cubic CsPbF3 [Pm-3m], +0.75% uniaxial strain along [001]
functional: PBE+SOC
theoretical minimum direct band gap: 1.634 eV

iron monoaluminide [Pm-3m, no. 221]
functional: PBE
density of states within about 0.2 eV of the Fermi energy: 1.109 states/eV per atom
average v_F: 3.084 10⁵ m/s
electron spin polarization in an energy window around E_F: -75.88 %
largest atomic spin magnetic moment: 0.734 μB
isotropically averaged Drude plasma energy: 5.732 eV
mean ρ_0 × λ over crystal directions: 6.110 10⁻¹⁶ Ω m²
expt.: ordered moment 0 μB (for Fe)